{"compound": "EuBiO2F", "space_group": "P21/m", "method": "r²SCAN", "volume [Å³ per atom]": 19}
{"compound": "orthorhombic Ca3Sr2", "space_group": "Ibam", "method": "r²SCAN", "volume [Å³ per atom]": 49}
{"compound": "KYSnBr6", "space_group": "P-31c", "method": "r2SCAN+rVV10", "volume [Å³ per atom]": 36}
{"compound": "tetragonal AlMnAg2Se4", "space_group": "I-4", "method": "r2SCAN+rVV10", "volume [Å³ per atom]": 25}
{"compound": "K2MgSnBr6", "space_group": "P21/c", "method": "r2SCAN+rVV10", "volume [Å³ per atom]": 31}
{"compound": "tetragonal Zn4Pd3Ir", "space_group": "P4/mmm", "method": "r²SCAN", "volume [Å³ per atom]": 14}
{"compound": "monoclinic PaSe2O6F", "space_group": "C2/c", "method": "r²SCAN", "volume [Å³ per atom]": 16}
{"compound": "triclinic Mn2KO4", "space_group": "P-1", "method": "r2SCAN+U", "volume [Å³ per atom]": 14}
{"compound": "Sc3Zn3Al2", "space_group": "Cmcm", "method": "r²SCAN", "volume [Å³ per atom]": 18}
{"compound": "monoclinic Ga3Nb4Ta2C3", "space_group": "C2/c", "method": "r²SCAN", "volume [Å³ per atom]": 14}
{"compound": "trigonal NbBaTeO6", "space_group": "P-31c", "method": "r²SCAN", "volume [Å³ per atom]": 16}
{"compound": "trigonal CoMgPbF6", "space_group": "P-31c", "method": "r2SCAN+U", "volume [Å³ per atom]": 14}
{"compound": "Ru5Ga6", "space_group": "Immm", "method": "r²SCAN", "volume [Å³ per atom]": 14}
{"compound": "Na4Y3InSe8", "space_group": "R-3m", "method": "r2SCAN+rVV10", "volume [Å³ per atom]": 25}
{"compound": "orthorhombic gallium tantalate (GaTaO4)", "space_group": "Pnc2", "method": "r²SCAN", "volume [Å³ per atom]": 11}
{"compound": "triclinic C10H9ClN2O", "space_group": "P-1", "method": "r2SCAN+rVV10", "volume [Å³ per atom]": 10, "experiment": "volume = 10.47 Å³/atom (294 K, diffraction)"}
{"compound": "monoclinic ZnTlLiSe2", "space_group": "C2/m", "method": "r²SCAN", "volume [Å³ per atom]": 24}
{"compound": "monoclinic YBa5Se6", "space_group": "C2/m", "method": "r2SCAN+rVV10", "volume [Å³ per atom]": 33}
{"compound": "Cs6SrI8", "space_group": "R-3", "method": "r2SCAN+rVV10", "volume [Å³ per atom]": 52}
{"compound": "orthorhombic AlMnF5", "space_group": "Immm", "method": "r2SCAN+U", "volume [Å³ per atom]": 12, "experiment": "AlMnF5 (Cmcm): volume = 12.03 Å³/atom (diffraction)"}
{"compound": "monoclinic Al3GaSc6", "space_group": "P21/m", "method": "r²SCAN", "volume [Å³ per atom]": 20}
{"compound": "triclinic Ir5Rh5Fe2", "space_group": "P-1", "method": "r²SCAN", "volume [Å³ per atom]": 14}
{"compound": "orthorhombic GaNaSeS", "space_group": "I212121", "method": "r2SCAN+rVV10", "volume [Å³ per atom]": 24}
{"compound": "tetragonal RhMn2Ti3", "space_group": "P4/mmm", "method": "r²SCAN", "volume [Å³ per atom]": 14}